Calculated properties

WC predicts that ordered Ta0.5Nb0.5Cr2 (P63mc) has a density of states within about 0.4 eV of the Fermi level of 1.009 states/eV per atom.
rev-vdW-DF2 gives the (0001) surface of beta-Si3N4 (P63/m) (7.3 Å film) an electron affinity of 4.16 eV. When Si3N4 (amorphous) is measured, the electron affinity is 2.1 eV.
PBE gives the (11-20) face of AlScYN3 (P3m1) (8.0 Å film) a surface energy of 2.01 J/m².
r2SCAN predicts that FeScGe (P31m) has a density of states within about 0.4 eV of the Fermi level of 0.578 states/eV per atom, a spin polarisation near the Fermi level of -32.88 % and a largest spin moment on one atom of 2.857 μB. Experiment gives FeScGe (P-62m) an ordered moment of 0.53 μB (for Fe, at 4 K, by neutron diffraction, on a single crystal).
RPBE gives the (11-20) face of TaScC2 (R-3m) (4.8 Å film) a work function of 3.42 eV.
PBEsol predicts that Mg2CdZnS2O2 (Pm) (remark: doubtful) has a static permittivity of 10.1.
SevenNet-0 (machine-learned potential) gives PdNi2CoSi8 (Pmm2) an energy of formation of -0.38 eV per atom.
vdW-DF-cx predicts that Bi_Te (site 1 of 2) in Sn4SSe5Te2 (P3m1) (25% Bi) has a density of states within about 0.4 eV of the Fermi level of 0.336 states/eV per atom.
r2SCAN gives AgMg14Sb (P-6m2) a density of states within about 0.4 eV of the Fermi level of 0.373 states/eV per atom.
HSE06 gives a neutral S-on-Se antisite (site 1 of 3) in a sheet of Sb4SSe5 (20-atom cell) an electron affinity of 4.77 eV.
PBEsol gives the (100) face of Al2CuCo (Pmn21) (4.1 Å film) a surface energy of 1.62 J/m².
vdW-DF2 gives the (11-20) face of Ni2Co3Ru (P3m1) (7.6 Å film) a net moment of 1.07 μB per atom.
PW91 predicts that V_In (q = 0) (next to 1 N) in In4NP2As (R3m) (32-atom cell) has a largest spin moment on one atom of 0.841 μB.
PBEsol gives V_O (q = 0) in Li6O2ClBr (P4/mmm) (30-atom cell, from the pure elements) (remark: doubtful: it includes the strain energy of another functional's geometry) a defect formation energy of 6.49 eV.
PBE predicts that the (0001) face of low quartz (SiO2) (10.9 Å film) has a calculated smallest direct gap of 3.997 eV. When bulk SiO2 (P42/mnm) is measured, the optical gap is 8.75 eV (single crystal, 290 K, optical absorption threshold).
PBE gives the (111) face of L12 In3Sc (7.7 Å film) (remark: doubtful) a density of states within about 0.2 eV of the Fermi level of 0.673 states/eV per atom.
r2SCAN gives Vac_N (q = 0) (next to 6 V) in V6WN7 (R-3) (28-atom cell) a mean outward shift of the defect site's first shell of neighbours of -0.145 Å and a largest shift of a host atom of 0.193 Å.
PET-MAD-S 1.6 (machine-learned potential) gives a neutral Se-on-Pb antisite (next to 6 Se) in Pb3CdSe2Te2 (R-3m) (32-atom cell, from the pure elements) a defect formation energy of 2.34 eV.
r2SCAN gives the (110) face of rutile (TiO2) (16.2 Å film) a mean distance to the nearest neighbour of 1.891 Å, a distance between the film's outermost nuclei of 15.55 Å and a shortest distance between two atoms of 1.806 Å.
HSE06 gives a two-dimensional crystal of WS2 (P63/mmc) (2 layers) an ionization potential of 5.66 eV. In experiments on WS2 (R3m), the ionisation energy is 5.74 eV (film, 1 layer).
PBEsol predicts that neutral antisite vanadium on the Mg sublattice in VMgNaO4 (Cmcm) (28-atom cell) has a net spin moment of the cell of 3 μB.
HSE06 gives a two-dimensional crystal of ZrSSe (P-3m1) (1 layer) a calculated band gap of 1.34 eV. As measured, ZrSSe (P-3m1) has a band gap of 1.46 eV (single crystal, n-type, approximate).
SevenNet-0 (machine-learned potential) gives HfZr3O8 (P-42m) a volume of 11.6 Å³ per atom.
LDA predicts that Ti2EuBaO6 (I-42m) (remark: doubtful) has a density of states within about 0.4 eV of the Fermi level of 0.591 states/eV per atom and a spin polarisation near the Fermi level of 66.57 %.